First-principles data

| compound | symmetry | case | theory | shear modulus (Hill average) [GPa] | Young's modulus (Hill average) [GPa] | elastic constant C11 [GPa] | elastic constant C12 [GPa] | elastic constant C13 [GPa] | elastic constant C33 [GPa] | experimental value |
|---|---|---|---|---|---|---|---|---|---|---|
| Ga2O3 | R-3 | on the lattice of Al2O3 | CHGNet 0.3.0 (machine-learned potential) | 85.14 | 233.6 | 489.3 | 303.1 | 226.8 | 336.4 | unstrained Ga2O3 (C2/m): shear modulus = 79.9 GPa (single crystal, resonant ultrasound spectroscopy); unstrained Ga2O3 (β, C2/m): Young's modulus = 228 GPa (Voigt average from measured single-crystal stiffnesses) |